Computed values

Formula, Symmetry, Case, lab value, Functional, Atomic volume [Å3/atom]
cuprite (Cu2O), -, +2.4% biaxial strain in the (110) plane, unstrained Cu2O (Pn-3m): volume = 12.97 Å³/atom (diffraction), DFT (LDA), 12.2
Sn5Ge7Si4, P3m1, -, -, GFN1-xTB (tight binding), 26.1
Ba2ZrPbO6, Fm-3m, at 5 GPa, -, PET-OMAD-S+D3(BJ) (machine-learned potential), 14.4
Pb2HfTiO6, No. 44, -, -, LDA+U, 12.8
PbCdSTe, No. 123, at 2 GPa, -, DFT-PBE, 27.5
CSiO4, No. 20, -, -, DFT-PBEsol, 10.1
Pb3SnTe4, No. 123, +1.2% biaxial strain in the (001) plane, -, GFN1-xTB (tight binding), 29.7
YScAlN3, No. 107, at 12 GPa, -, CHGNet 0.3.0+D3(BJ) (machine-learned potential), 11.0
CaLi9Co2, No. 191, -, -, DFT-PBEsol, 17.2
MoReS4, No. 51, -1.5% uniaxial strain along [010], -, PBE+D3(BJ), 16.9
ZnO, P4/nmm, -, "ZnO (P63mc): volume = 11.90 Å³/atom (298 K, diffraction)", DFT (LDA), 12.0
HfMoO5, No. 31, -, -, DFT-PBE, 14.6
2H-WSe2, P63/mmc, -, volume = 20.15 Å³/atom (diffraction), PBE+D3(BJ), 19.9
Ag2ClBr, R-3m, -, -, PET-OMat-S (machine-learned potential), 23.4
Rh3Te8, R-3, -0.75% uniaxial strain along [1-100], -, PET-OMat-S (machine-learned potential), 25.1
FeCoNi2B2, No. 42, +1.2% uniaxial strain along [010], -, DFT-PBEsol, 8.5